crystal & method & volume [Å³/atom] & experiment \\
\hline
beta-gallium monoselenide & SevenNet-l3i5+D3(BJ) (machine-learned potential) & 25 & volume = 24.24 Å³/atom (diffraction) \\